According to PET-MAD-S 1.6 (machine-learned potential), CuYS2 in Pnma has a cell volume per atom of 20 Å³ per atom. As measured, it has a volume of 21.06 Å³/atom (diffraction).

At the HSE06 level, PdAuAgIn in P42/mmc shows a cell volume per atom of 18 Å³ per atom.

At the r2SCAN+SOC level, PdAuZn in I4mm (+1.5% biaxial strain in the (001) plane) shows a cell volume per atom of 15 Å³ per atom.

According to rev-vdW-DF2, rhombohedral WS2 (+1.2% uniaxial strain along [11-20]) has a cell volume per atom of 18 Å³ per atom. When unstrained WS2 (R3m) is measured, the volume is 17.74 Å³/atom (diffraction).

According to HISS, AgAuCdSiS4 in I-4 has a cell volume per atom of 22 Å³ per atom.

At the r²SCAN level, Al5P2AsBi2 in I-4m2 shows a cell volume per atom of 25 Å³ per atom.

At the PBEsol level, CrRh in P4/mmm shows a cell volume per atom of 12 Å³ per atom.

According to PBEsol, HfTiBS in R3m has a cell volume per atom of 14 Å³ per atom.

According to EAM (force field), PdCu in R-3m has a cell volume per atom of 14 Å³ per atom. Measurements on PdCu (Pm-3m) find a volume of 13.34 Å³/atom (diffraction).

At the HSE06 level, L10 NiFe in P4/mmm (remark: doubtful: it relaxed to a cell whose proportions differ from the given one's by over 8%) shows a cell volume per atom of 12 Å³ per atom. As measured, it has a volume of 11.49 Å³/atom (diffraction).

According to HISS, CuAuAg4 in C2/m has a cell volume per atom of 17 Å³ per atom.

At the WC level, SiF3 in Fm-3m shows a cell volume per atom of 15 Å³ per atom.

According to HSE06, PbSiC in Cm has a cell volume per atom of 23 Å³ per atom.

At the HISS level, CaSn2 in P-3m1 (+4.5% uniaxial strain along [11-20]) shows a cell volume per atom of 31 Å³ per atom.

According to TM, Cd3TiRh4 in P4/mmm has a cell volume per atom of 16 Å³ per atom.

According to MS-B86bl, Sr2OTe in P4/nmm has a cell volume per atom of 28 Å³ per atom.

At the HSEsol+SOC level, HfInSe in P4/nmm shows a cell volume per atom of 21 Å³ per atom.

According to r²SCAN, Cd2SiS4 in I-42m has a cell volume per atom of 25 Å³ per atom.

According to r²SCAN, CaZnBr2 in R-3m (remark: doubtful: two programs disagree under PBEsol) has a cell volume per atom of 42 Å³ per atom.

According to r²SCAN, YZr5Al4 in P4/mmm has a cell volume per atom of 21 Å³ per atom.

According to LDA, In2Ga2N3As in Pmm2 has a cell volume per atom of 16 Å³ per atom.

At the r²SCAN level, Al3AsSb2 in P3m1 (-0.8% biaxial strain in the (0001) plane) shows a cell volume per atom of 27 Å³ per atom.

According to r²SCAN, Ti2PtSi2 in Immm has a cell volume per atom of 15 Å³ per atom.

At the PBEsol level, NaAlS2 in P-4m2 shows a cell volume per atom of 23 Å³ per atom.

According to PBEsol, HfPt6Ga in P4/mmm has a cell volume per atom of 15 Å³ per atom.

At the PBE0 level, Mg2LiGaS4 in I-42m shows a cell volume per atom of 21 Å³ per atom.

According to r²SCAN, YHfN2 in R-3m has a cell volume per atom of 13 Å³ per atom.

According to r2SCAN-L, Pt2Pd3 in I4/mmm (+1% biaxial strain in the (110) plane) has a cell volume per atom of 15 Å³ per atom.

According to PBEsol, stannite Cu2CdGeSe4 in I-42m (+0.8% uniaxial strain along [100]) has a cell volume per atom of 23 Å³ per atom.

According to PBEsol, Ti2ZnGa3 in R-3m has a cell volume per atom of 15 Å³ per atom.

According to SevenNet-0+D3(BJ) (machine-learned potential), Ti3SeO5 in P31m has a cell volume per atom of 15 Å³ per atom.

According to r2SCAN+rVV10, In4NP2As in Pm has a cell volume per atom of 23 Å³ per atom.